We ran DFT (PBEsol) on Rh2PdSn (I4/mmm, no. 139) and found that its lowest ω_opt(Γ) (< 0 if imaginary) is 134.0 cm-1, its e-ph resistivity at 300 K (I ∥ ab) is 30.59 μΩ·cm, its c-axis resistivity due to electron-phonon scattering at 300 K is 21.47 μΩ·cm, its electron-phonon coupling constant λ is 0.494 and its mean free path of electrons at 300 K is 3.938 nm. We ran r2SCAN meta-GGA on Sn2Si3C3 (Pm, no. 6) (in the Ge2Si3C3 lattice) and found that its average nearest-neighbor distance ⟨dNN⟩ is 1.863 Å and its average distance from the Sn site to its first coordination shell is 2.209 Å. We ran MACE-MPA-0 (machine-learned potential) on B19 MoIr (under biaxial strain of +1% in the (001) plane) and found that its energy relative to the unstrained structure is 6.335 meV per atom and its mean in-plane stress (negative in compression) is 6.646 GPa. When InAl2P3 (Immm, no. 71) is calculated with DFT (PBEsol) (remark: without LO-TO splitting), the highest Γ-point phonon frequency is 322 cm-1. We ran r2SCAN+D3(BJ) on In2AlAs2Sb (I-4m2, no. 119) (under 3 GPa pressure) and found that its calculated smallest valence-to-conduction band gap at the same k-point is 0.774 eV. When BaCuZnIn (R3m, no. 160) (in the BaPtZnIn lattice) is calculated with r2SCAN meta-GGA, the average nearest-neighbor distance ⟨dNN⟩ is 2.858 Å and the average of the 6 shortest interatomic distances from the Cu site is 2.683 Å. When cubic CaF2 (input symmetry Immm) is calculated with r2SCAN meta-GGA, the volume per atom is 13.5 A^3/atom. When it is measured, the volume is 13.50 Å³/atom (100 K, diffraction). We ran DFT (PBEsol) on PbSiGe2 (Pmm2, no. 25) and found that its density of states N(E) averaged over approximately EF ± 0.2 eV is 0.084 states/eV per atom, its Voigt–Reuss–Hill shear modulus is 31.88 GPa, its aggregate Young's modulus Y (VRH) is 80.31 GPa, its VRH Poisson's ratio is 0.259, its longitudinal wave speed cL in a polycrystal is 4.021 km s⁻¹ and its shear sound speed (polycrystalline) is 2.292 km s⁻¹.